First-principles data

compound & symmetry & system & observed & theory & calculated E_g [eV] \\
\hline
Th2Se5 & Pbcn & - & - & B3LYP & 2.0 \\
foordite (tin niobate) & - & on the r2SCAN structure & band gap = 2.3 eV & B3LYP & 3.0 \\
diamond cubic Si & Fd-3m & - & band gap = 1.17 eV (indirect) & optB88-vdW & 0.7 \\
Ba2BiInS5 & Cmc21 & on the r2SCAN+rVV10 structure & optical gap = 1.55 eV (powder, 298 K, diffuse reflectance) & GLLB-SC & 2.6 \\
ceria (CeO2) & Fm-3m & - & band gap = 3.15 eV & r2SCAN0 & 4.7 \\
Mg2GeSe4 & Pnma & - & band gap = 2.02 eV (orthorhombic, single crystal) & vdW-DF3-opt2 & 1.3 \\
HgF2 (mercury(II) fluoride) & Fm-3m & - & - & GGA-PBE & 0.9 \\
Cs2Hg6S7 & P42nm & - & band gap = 1.63 eV (tetragonal) & revPBE & 0.6 \\